DFT results

TiSi3O8 (Immm); DFT-PBEsol; lattice constant a: 5.516 Å; lattice constant b: 6.027 Å; lattice constant c: 6.135 Å
ordered Hf0.5Zr0.5C(10-10) surface (No. 166), 5.7 Å thick film; SevenNet-l3i5 (machine-learned potential); surface energy: 3.51 J/m2
TaWO4 (tantalum tungsten oxide) (No. 65), (0 1 0) face, 3.5 Å thick film; DFT-PBEsol; surface energy: 1.53 J/m2
defect chalcopyrite CdAl2Te4 (I-4), Sn substituting for Al (site 2 of 2), 1 in 10; DFT-PBE; lattice constant a: 6.331 Å; lattice constant c: 12.02 Å; mean distance from the doped site to its 4 nearest neighbours: 2.945 Å; change in volume per atom: 2.008 %
V2CO2 (I-4m2), sheet, 3 layers; DFT (LDA); work function: 5.64 eV
SbSeI (antimony selenoiodide) (No. 62); PBE+D3(BJ); lattice constant a: 8.627 Å; lattice constant b: 4.110 Å; lattice constant c: 10.39 Å [experimental value: a = 8.698, b = 4.127, c = 10.412 Å (structure determination, on the paper's own axes)]
CoNiSi4 (cobalt nickel silicide) (No. 129), (1 0 0) face, 5.7 Å thick film; PET-OMat-S (machine-learned potential); surface energy: 1.51 J/m2
SiO2 (silica) (No. 9), (0 1 0) face, 8.8 Å thick film; DFT-PBE; computed smallest direct gap: 1.699 eV [experimental value: bulk SiO2 (P42/mnm): optical gap = 8.75 eV (single crystal, 290 K, optical absorption threshold)]
cubic rubidium hexaiodostannate; TPSS (remark: doubtful: it includes the strain energy of another functional's geometry); formation energy: -0.98 eV/atom
Mg2SnO4 (magnesium orthostannate) (No. 55), (1 0 0) face, 13.0 Å thick film; DFT-PBE; ionization potential: 6.49 eV
Mg-Al compound MgAl2 (No. 65), neutral aluminum monovacancy (site 3 of 3), 36-atom simulation cell, Mg-rich chemical potentials; PET-MAD-S 1.6 (machine-learned potential); formation energy: 0.65 eV
HfMoNi2Si8 (P2/m); DFT-PBE (remark: doubtful: it includes the strain energy of another functional's geometry); energy of mixing from HfNiSi4 and MoNiSi4 in the R-3m structure: 16.93 meV/atom
ordered Sn0.75Ge0.25O2 (No. 47), tin-site aluminum (site 2 of 3), sublattice concentration 1/6; DFT-r2SCAN; computed widest gap near the Fermi level: 2.061 eV; computed gap between filled and empty levels: 0.000 eV
ScCoSi (scandium cobalt silicide) (No. 62); MACE-MPA-0 (machine-learned potential); volume: 14.6 Å³/atom
CaCuP (P63/mmc), S substituting for P, 1 in 8; DFT-r2SCAN; lattice constant a: 3.992 Å; lattice constant c: 8.009 Å; mean distance from the doped site to its 3 nearest neighbours: 2.385 Å; change in volume per atom: 0.229 %
WGeSi (No. 63); PET-MAD-S 1.6 (machine-learned potential); bulk modulus: 190 GPa
ordered Si0.25Ge0.75O2 (No. 156); DFT (LDA); formation energy: -1.85 eV/atom
wurtzite indium nitride(11-20) surface (No. 186), 5.3 Å thick film; DFT-PBEsol; electron affinity: 4.87 eV [experimental value: InN (P63mc): electron affinity = 5.8 eV]
w-boron nitride (No. 186); DFT-PBEsol; computed smallest direct gap: 8.144 eV [experimental value: BN (hexagonal (layered), P63/mmc): smallest direct gap = 6.42 eV (film, 300 K, photocurrent excitation spectroscopy)]
GaB6As (No. 5), neutral oxygen interstitial, 32-atom supercell; r2SCAN+rVV10 (remark: doubtful: the average over energy may be far from the value at the Fermi level itself, and can even change the other way); density of states within about 0.4 eV of the Fermi level: 0.054 states/eV per atom
PtNiGeSi (P21/m); SevenNet-l3i5 (machine-learned potential); shear modulus (Hill average): 38.33 GPa; Young's modulus (Hill average): 105.6 GPa
Sc2Se2Te (R-3m), sheet, 3 layers; DFT-r2SCAN; ionization potential: 6.03 eV
Sn2SSe (R-3m), neutral S vacancy, 32-atom cell; DFT-PBEsol; mean outward shift of the defect site's first shell of neighbours: -0.090 Å; largest shift of a host atom: 0.248 Å
H-lanthanum borate; PBE+D4 (remark: doubtful: it includes the strain energy of another functional's geometry); formation energy: -3.19 eV/atom